Calculated properties

With PBE, we obtain for MnSiCO in #8 ((001) in-plane biaxial strain of -0.75%) a lattice parameter along the a axis of 5.306 angstrom, a unit-cell parameter b of 3.121 angstrom, a lattice parameter c of 5.401 angstrom, a mass density of 4.123 g/cc, a mean distance to the closest neighbouring atom of 1.854 angstrom and a shortest center-to-vertex distance in the O coordination polyhedron of 1.766 angstrom.

With revPBE, we obtain for dhcp aluminum a near-Fermi-level density of states (DOS, window half-width ≈ 0.2 eV) of 0.404 states/eV per atom and a ⟨v_F⟩ of 13.03 10⁵ m/s.

Calculations on B20 cobalt monogermanide in #198 (pressure: 8 GPa) with PET-MAD-S 1.6 (machine-learned potential) yield a lowest zone-center optical phonon frequency (negative if imaginary) of 151.7 1/cm.

Calculations on hafnium tetrachloride (HfCl₄) in #13 with rev-vdW-DF2 (remark: without LO-TO splitting) yield a highest Γ-point phonon frequency of 385 1/cm.

Calculations on TiTaSiGe in #25 (under uniaxial strain of -1% in the [010] direction) with r2SCAN yield an average volume per atom of 16 Å³/atom.

Calculations on Mo4AlC3 in P63/mmc (-3% uniaxial strain along [11-20]) with r2SCAN yield a lattice parameter c of 23.80 angstrom, a mass density of 7.840 g/cc, a mean distance to the closest neighbouring atom of 2.202 angstrom, a shortest center-to-vertex distance in the C coordination polyhedron of 2.091 angstrom, a longest C bond length in the first coordination shell of 2.209 angstrom and an average lateral strain of 0.349 %.

Calculations on Ta₃VO₁₀ in #6 ((001) in-plane biaxial strain of +3.6%) with LDA (remark: doubtful) yield an electron effective mass m* of 3.43 m₀.

Calculations on Al₂PN in #115 (in the Ga₂PN lattice) with PBE (remark: doubtful: differences from other cells or methods may come from unequal k-meshes, smearings or other settings) yield a bulk modulus B_0 of 92 GPa.

With PBEsol, we obtain for IrCo₅ in #65 a magnetic moment per atom of 1.3 μ_B/atom.

Calculations on W₂MoGeSi₅ in #8 ((100) in-plane biaxial strain of +3%) with r2SCAN yield an average volume per atom of 14 Å³/atom.

With PBE+D3, we obtain for GaAl₂N₃ in #156 ((0001) in-plane biaxial strain of +0.5%) a computed direct gap E_g,dir of 2.795 eV. In experiments on GaAl2N3 (alloy, P63mc), the band gap is 4.87 eV (film, optical transmittance and reflectance).

Calculations on NaMnAs in P4/nmm with PBE yield a maximum atom-resolved spin moment of 3.429 μ_B. Measurements on it find an ordered moment of 4.01 μB (PbFCl type, for Mn, extrapolated to 0 K).

With HSE06@PBE, we obtain for GeSi₅N₈ in #6 (under uniaxial strain of +1.6% in the [100] direction) a computed direct gap E_g,dir of 5.564 eV.

With SCAN, we obtain for WMoO₆ in #4 (remark: doubtful) an electron effective mass m* of 0.51 m₀.

Calculations on Pb₉TiO₁₁ in #75 ((001) in-plane biaxial strain of -1.5%) with PBE+D3(BJ) yield an electron effective mass m* of 0.50 m₀.

With LDA, we obtain for MgSc₆HfO₁₂ in #5 a directionally averaged hole effective mass (harmonic mean) of 2.900 m₀.